First-principles data

Task: estimate the EAM (force field) result for NiCo$_2$Fe$_9$ [P4/mmm, No. 123].
Answer: cell volume per atom 11.6 Å³ per atom

Q: What does hybrid DFT (HSE06) give for Cu$_6$Co$_3$TiZr$_2$ [Fmmm, No. 69] (biaxially strained by -1.6% in the (001) plane)?
A: The cell volume per atom is 12.9 Å³ per atom.

Q: What does DFT (r2SCAN) give for fluorite-type In$_2$Au (uniaxial strain ε = -0.75% along [111])?
A: The cell volume per atom is 23.7 Å³ per atom.
Measurements on unstrained In2Au (Fm-3m) find a volume of 22.91 Å³/atom (diffraction).

Q: What does DFT (LDA) give for CuAg$_3$Br$_8$ [R$\bar{3}$m, No. 166]?
A: The cell volume per atom is 23.3 Å³ per atom.

Task: estimate the HSE06+D3 result for C$_{10}$H$_4$N$_2$S$_2$ [P$\bar{1}$, No. 2] (biaxially strained by -0.5% in the (010) plane).
Answer: cell volume per atom 12.8 Å³ per atom
As measured, unstrained C10H4N2S2 (P-1) has a volume of 12.78 Å³/atom (173 K, diffraction).

Task: estimate the optB88-vdW result for C$_4$H$_9$N$_5$ [C2/c, No. 15] (biaxially strained by -1.5% in the (001) plane).
Answer: cell volume per atom 8.3 Å³ per atom
When unstrained C4H9N5 (C2/c) is measured, the volume is 8.69 Å³/atom (150 K, diffraction).

Q: What does PET-MAD-S 1.6 (machine-learned potential) give for Zr3CuP [Cmcm]?
A: The cell volume per atom is 19.7 Å³ per atom.

Q: What does DFT-PBEsol give for Cu$_3$Ag$_5$ [I4mm, No. 107] (uniaxial strain ε = -2% along [100])?
A: The cell volume per atom is 14.7 Å³ per atom.